crystal & space group & measured & theory & remark & net magnetic moment μ [μ_B/atom] \\
\hline
1T-chromium ditelluride & - & saturation moment per atom = 0.7 μB (magnetisation) & PBE+U & in its own antiferromagnetic order & 0.0 \\
AgGdGe & No. 189 & - & optB86b-vdW & - & 2.3 \\
Eu & Im-3m & - & r2SCAN+D4 & in its own antiferromagnetic order & 0.0 \\
double perovskite Ba2O6TaYb & - & - & r2SCAN+D3 & - & 0.1 \\
cubic Laves phase Co2Ta & - & - & r2SCAN0 & in its own antiferromagnetic order & 0.0 \\
hauerite (manganese disulfide) & - & - & r2SCANh & in its own antiferromagnetic order & 0.0 \\
szomolnokite (FeSO4·H2O) & C2/c & - & PBE+D3 & D3 may have made this false; in its own antiferromagnetic order & 0.0 \\
Mn2Ti & No. 194 & - & PBE & - & 0.0 \\
BPt2 & No. 194 & - & rev-vdW-DF2 & - & 0.0 \\
tephroite (manganese orthosilicate) & - & - & r2SCAN+U & in its own antiferromagnetic order & 0.0 \\
dicalcium cuprate & No. 71 & - & MS2 & in its own antiferromagnetic order & 0.0 \\
O29W10 & No. 10 & - & rVV10 & - & 0.0 \\